Simulation summary

Bi3 Cs2 K2 Mg4 Sb1 (I4mm, #107)
functional: DFT (PBEsol)
remark: without LO-TO splitting
highest-frequency Γ mode without LO–TO splitting: 253 cm⁻¹

B1 Cu2 In1 Se2 Te2 (P1, #1)
functional: PET-OMAD-S (machine-learned potential)
remark: without LO-TO splitting
highest-frequency Γ mode without LO–TO splitting: 520 cm⁻¹

Ag5 Cu4 (I4/mmm, #139)
functional: MACE-MPA-0 (machine-learned potential)
remark: without LO-TO splitting
highest-frequency Γ mode without LO–TO splitting: 166 cm⁻¹

Ca2 La1 S3 (P-3m1, #164)
functional: r2SCAN meta-GGA
remark: without LO-TO splitting
highest-frequency Γ mode without LO–TO splitting: 303 cm⁻¹

Heusler HfCu2Al (Fm-3m)
functional: DFT (PBEsol)
remark: without LO-TO splitting
highest-frequency Γ mode without LO–TO splitting: 262 cm⁻¹

B1 Se1 (P-3m1, #164)
functional: rev-vdW-DF2
remark: without LO-TO splitting
highest-frequency Γ mode without LO–TO splitting: 1027 cm⁻¹

AuAgF6 (R-3)
functional: DFT (PBEsol)
remark: without LO-TO splitting
highest-frequency Γ mode without LO–TO splitting: 565 cm⁻¹

Ag3 Pt1 (Pm-3m, #221), ε_[001] = +2%, uniaxial
functional: DFT-LDA
remark: without LO-TO splitting
highest-frequency Γ mode without LO–TO splitting: 197 cm⁻¹

C4 Pt1 Si4 Sn1 (P3m1, #156), under biaxial strain of +1% in the (11-20) plane
functional: DFT (PBEsol)
remark: without LO-TO splitting
highest-frequency Γ mode without LO–TO splitting: 872 cm⁻¹

Sc2 Se3 (Pnma, #62)
functional: r2SCAN+rVV10
remark: without LO-TO splitting
highest-frequency Γ mode without LO–TO splitting: 278 cm⁻¹

Ca1 La2 O6 Sn1 (R3, #146)
functional: MACE-MPA-0 (machine-learned potential)
remark: without LO-TO splitting
highest-frequency Γ mode without LO–TO splitting: 566 cm⁻¹

In4 N3 Sb1 (P3m1, #156), using the In4N3As cell parameters
functional: PET-OMat-S (machine-learned potential)
remark: without LO-TO splitting
highest-frequency Γ mode without LO–TO splitting: 516 cm⁻¹

NaAlSe2 (P-3m1)
functional: HSE06 hybrid DFT
remark: without LO-TO splitting
highest-frequency Γ mode without LO–TO splitting: 389 cm⁻¹

1T-PtS2, under biaxial strain of +3% in the (10-10) plane
functional: SevenNet-l3i5+D3(BJ) (machine-learned potential)
remark: without LO-TO splitting
highest-frequency Γ mode without LO–TO splitting: 293 cm⁻¹
measured: PtS2 (P-3m1): highest zone-centre phonon 343 cm⁻¹ (film, Raman)

TiSe2 (P42/mnm)
functional: CHGNet 0.3.0 (machine-learned potential)
remark: without LO-TO splitting
highest-frequency Γ mode without LO–TO splitting: 218 cm⁻¹

SrLaAg2Sb2 (P-3m1)
functional: r2SCAN meta-GGA
remark: without LO-TO splitting
highest-frequency Γ mode without LO–TO splitting: 165 cm⁻¹

La3 O1 Sn1 (Pm-3m, #221), under biaxial strain of +0.8% in the (001) plane
functional: DFT (PBEsol)
remark: without LO-TO splitting
highest-frequency Γ mode without LO–TO splitting: 365 cm⁻¹

Li2TeI6 (P-31m)
functional: r2SCAN+D3(BJ)
remark: without LO-TO splitting
highest-frequency Γ mode without LO–TO splitting: 239 cm⁻¹

La2Ni2GeSi (P-6m2)
functional: PET-OMat-S (machine-learned potential)
remark: without LO-TO splitting
highest-frequency Γ mode without LO–TO splitting: 294 cm⁻¹

Al1 B2 P3 (P3m1, #156)
functional: PET-OMAD-S (machine-learned potential)
remark: without LO-TO splitting
highest-frequency Γ mode without LO–TO splitting: 743 cm⁻¹

Ag2 Rh1 Ti1 (I4/mmm, #139), at a pressure of 4.5 GPa
functional: r2SCAN meta-GGA
remark: without LO-TO splitting
highest-frequency Γ mode without LO–TO splitting: 239 cm⁻¹

Cu3 La1 Lu1 Sc1 (I4/mmm, #139)
functional: r2SCAN meta-GGA
remark: without LO-TO splitting
highest-frequency Γ mode without LO–TO splitting: 200 cm⁻¹

MgCd4S2Se3 (Imm2), -3% biaxial strain in the (001) plane
functional: r2SCAN meta-GGA
remark: without LO-TO splitting
highest-frequency Γ mode without LO–TO splitting: 350 cm⁻¹

MnFe3Ni2Ge2 (Fmmm)
functional: r2SCAN meta-GGA
remark: without LO-TO splitting
highest-frequency Γ mode without LO–TO splitting: 307 cm⁻¹